First-principles data

TiZrSnS6 in R3 by rev-vdW-DF2 -> volume per atom 22 Å^3/atom
Pb2SnSiSb4 in I-4, at 4.5 GPa by TM -> volume per atom 25 Å^3/atom
TaMnPd6 in P4/mmm, at 10 GPa by SevenNet-l3i5 (machine-learned potential) -> volume per atom 15 Å^3/atom
B11 TiAg by OFR2 -> volume per atom 17 Å^3/atom; vs lab value: TiAg (P4/mmm): volume = 17.17 Å³/atom (diffraction)
ZrVCu2Ga4 in P4mm by HSE12s -> volume per atom 15 Å^3/atom
Mn4SnSe8 in R-3m, ISPIN = 1 by r2SCAN -> volume per atom 22 Å^3/atom
MnIr3 in Cmcm by r2SCAN -> volume per atom 14 Å^3/atom
LiScTe2 in Pmma by PBEsol -> volume per atom 25 Å^3/atom
Co9AgSn2 in P-3m1 by PBEsol -> volume per atom 12 Å^3/atom
AgSc4AlSe8 in P-42m by PBEsol -> volume per atom 27 Å^3/atom
HfPtSnS6 in Cm by rev-vdW-DF2 -> volume per atom 21 Å^3/atom
PbSn4HgSe6 in P2/m by r2SCAN -> volume per atom 27 Å^3/atom
Ta3Nb2C5 in Immm by PBEsol -> volume per atom 11 Å^3/atom
Mn2CoPt2Pd3 in Amm2 by r2SCAN -> volume per atom 15 Å^3/atom
tin tetrafluoride (SnF4) in C2/c, at 3 GPa by HSE06+D3 -> volume per atom 11 Å^3/atom; vs lab value: SnF4 (I4/mmm) at ambient pressure: volume = 13.01 Å³/atom (diffraction)
TiFeAs in P-62m by PET-OMat-S (machine-learned potential) -> volume per atom 14 Å^3/atom
Ti2ZnGa in P4/mmm, ε_biax = +2.4% in the (001) plane by r2SCAN -> volume per atom 16 Å^3/atom
V4TiC5 in R-3m, +1% biaxial strain in the (0001) plane by PET-OMAD-S (machine-learned potential) -> volume per atom 9 Å^3/atom
θ-Al2Cu in I4/mcm, -1.2% biaxial strain in the (100) plane by SevenNet-0 (machine-learned potential) -> volume per atom 15 Å^3/atom; vs lab value: unstrained Al2Cu (I4/mcm): volume = 14.96 Å³/atom (diffraction)
Sn3HgZn3S7 in R3m by PET-OMat-S (machine-learned potential) -> volume per atom 27 Å^3/atom
NiPtAgCuGa4 in Pmm2 by PBEsol -> volume per atom 14 Å^3/atom
Sc2BiSb in P3m1, P3m1 ordered phase, 12% dissimilar pairs by PBEsol -> volume per atom 26 Å^3/atom
chalcopyrite cadmium germanium diarsenide by PET-OMat-S (machine-learned potential) -> volume per atom 26 Å^3/atom
Rh3Pt4 in Immm, +2.4% strain applied along the [001] axis by PBEsol -> volume per atom 14 Å^3/atom